Simulation summary

Q: What does MACE-MPA-0 (machine-learned potential) give for a 2D sheet of WMoSe4 (biaxial strain ε_∥ = +1%)?
A: The strain energy E_s is 2.988 meV per atom and the mean in-plane stress (σ_xx + σ_yy)/2 (negative in compression) is 1.463 N/m.

Task: estimate the WC result for hexagonal Mo2Ni3P [P63/mmc] (-0.75% (10-10) biaxial strain).
Answer: electronic density of states near the Fermi level (within about 0.4 eV) 0.834 states/eV per atom

Q: What does GGA-PBEsol give for rhombohedral MgCdSnGeO6 [R3]?
A: The calculated band gap is 1.60 eV.

Task: estimate the GGA-PBEsol result for Y2Re2AlSb [Amm2].
Answer: crystal density 9.454 g cm⁻³, average nearest-neighbour interatomic distance 2.716 Å, unit-cell edge length a 5.635 Å, b-axis length 4.183 Å, lattice parameter c 10.42 Å and mean Re-site bond distance (CN = 5) 2.641 Å

Task: estimate the GGA-PBE result for hexagonal Ge3Si [P63mc].
Answer: volume 22.8 Å³ per atom

Task: estimate the GGA-PBE result for orthorhombic AlIn3Sb2Bi2 [Fmm2] (ε_[010] = -1%, uniaxial).
Answer: volume 29.6 Å³ per atom

In experiments on unstrained Ti3C2Si (P63/mmc), the volume is 11.96 Å³/atom (diffraction).
Task: estimate the GGA-PBEsol result for Ti3C2Si [P63/mmc] (+0.5% uniaxial strain along [1-100]).
Answer: volume 11.8 Å³ per atom

In experiments on unstrained CdTe (zincblende, F-43m), the hole mass is 0.66 m_e (77 K).
Q: What does GLLB-SC give for zinc-blende CdTe [F-43m] (-1.2% uniaxial strain along [110])?
A: The reciprocal of the direction-averaged inverse hole effective mass is 0.212 m₀.